Computed values

Pb2OBr2 in Cmmm by SevenNet-0 (machine-learned potential) → volume 28 Å³ per atom
trigonal Al2BN6Sc3 in P3m1, trigonal by DFT-PBE (remark: doubtful) → electron effective mass 0.74 electron masses
orthorhombic NiPt3Si4 in Cmc21, orthorhombic, -3% biaxial strain in the (001) plane by LAK → density of states within about 0.4 eV of the Fermi level 0.248 states/eV per atom
trigonal niobium subnitride in P-3m1, trigonal by r2SCAN+rVV10 → calculated band gap 0.0 eV; vs measured: Nb2N (hexagonal, P63/mmc): band gap = 0 eV (a metal, no gap)
Sn4S5Se3 in Cm, -4.5% biaxial strain in the (100) plane by DFT-PBEsol → longest distance from S to its first shell of neighbours 2.619 Å, strain normal to the (100) plane 3.725 %
tetragonal O5SbTa in I4mm, tetragonal, at 20 GPa by optB88-vdW → calculated smallest direct gap 1.263 eV
PtS2Se2Zr, sheet, -0.75% biaxial strain in its plane by PET-OMat-S (machine-learned potential) (remark: without LO-TO splitting) → highest zone-center phonon 362 cm⁻¹
HfV3O8 in Pm by DFT-PBEsol → formation energy -2.6 eV per atom
monoclinic Ni5Pd3Si8 in Cm, monoclinic, +1.5% uniaxial strain along [001] by DFT-PBEsol → density of states within about 0.4 eV of the Fermi level 0.312 states/eV per atom
cubic ordered Al0.25In0.75P in P-43m, cubic by DFT-PBE → hole mass (harmonic mean over directions) 0.199 m_e
AuNiB in Pmn21 by DFT-PBEsol → formation energy 0.1 eV per atom
tetragonal ordered Si0.5Ge0.5 in I-4m2, tetragonal, +3% uniaxial strain along [110], other dimensions held by MACE-MPA-0 (machine-learned potential) → lowest optical phonon at the zone centre (negative if imaginary) 92.83 cm⁻¹
trigonal Be2CdN2 in P-3m1, trigonal, on the lattice of MgBe2N2 by rSCAN → hole mass (harmonic mean over directions) 0.553 m_e
trigonal HfPtSe4 in P-3m1, trigonal by PBE+D3(BJ) → density 8.505 g/cm³, mean distance to the nearest neighbour 2.593 Å, lattice constant a 3.721 Å, lattice constant c 11.23 Å, mean distance from the Hf site to its 6 nearest neighbours 2.673 Å
sillimanite (Al2O5Si) by SevenNet-l3i5 (machine-learned potential) → volume 11 Å³ per atom; vs measured: volume = 10.35 Å³/atom (diffraction)
hexagonal CoCu in P63/mmc, hexagonal, +1.5% biaxial strain in the (0001) plane by MEAM (force field) → volume 12 Å³ per atom
Be3ZnO4 in Amm2, +2.25% uniaxial strain along [010] by DFT-PBE → lowest optical phonon at the zone centre (negative if imaginary) 118.2 cm⁻¹
tetragonal AlCo2Ti in P4/mmm, tetragonal, +2% biaxial strain in the (001) plane by LAK (remark: doubtful) → calculated band gap 0.0 eV
tetragonal BaCaO6Sn2 in P4/mmm, tetragonal by DFT-PBE (remark: without LO-TO splitting) → highest zone-center phonon 757 cm⁻¹
MgCd2ZnS4 in P3m1, +2% uniaxial strain along [1-100] by DFT-PBEsol → hole mass (harmonic mean over directions) 0.446 m_e, energy relative to the unstrained cell 1.453 meV/atom, uniaxial stress, positive in tension 1.112 GPa
orthorhombic AlAsGaP in Pmm2, orthorhombic, +2.4% biaxial strain in the (010) plane by DFT-r2SCAN → electron effective mass 0.33 electron masses
orthorhombic O6Pb3Se in Cmcm, orthorhombic, at 6 GPa by rVV10 → calculated smallest direct gap 1.349 eV
hexagonal MoS2Se2W in P-6m2, hexagonal, +3.6% biaxial strain in the (0001) plane by optB86b-vdW → volume 20 Å³ per atom
LuScTa2O8 in I-4 by MACE-MPA-0 (machine-learned potential) → lowest optical phonon at the zone centre (negative if imaginary) 47.92 cm⁻¹